compound; space group; case; functional; remark; result; expt.
VSe2; P-3m1, trigonal; isolated sheet, 2 layers; r2SCAN+rVV10; -; work function 5.22 eV; VSe2 (P-3m1): work function 5 eV (film, 1 layer, 300 K, synchrotron photoemission)
FeCo2Ni2; I4/mmm, tetragonal; (1 1 0)-oriented surface, 5.3 Å film; PBE; -; net moment 1.54 μB per atom; -
Mo2CoS4; C2/m, monoclinic; -; PBE; -; density of states within about 0.2 eV of the Fermi level 0.537 states/eV per atom; -
YBiTe3; R3m, rhombohedral; isolated sheet, 2 layers; HSE06@PBE; doubtful; electron affinity 5.49 eV; -
TiTaRu4Al2; P4/mmm, tetragonal; -; SCAN; doubtful; density of states within about 0.4 eV of the Fermi level 0.443 states/eV per atom; -
wurtzite GaAs; -; (11-20)-oriented surface, 8.0 Å film; HSE06@PBE; -; theoretical smallest direct gap 2.178 eV; bulk GaAs (zincblende, F-43m): band gap 1.42 eV (300 K, spectroscopic ellipsometry)
K4ZnPAs; R3m; -; PBEsol; doubtful; static permittivity 8.6; -
Co; Fm-3m; (111) surface, 16.0 Å film; MEAM (force field); -; surface energy 1.92 J/m²; Co (Fm-3m): mean surface energy 1.95 J/m² (solid-vapour, near melting point)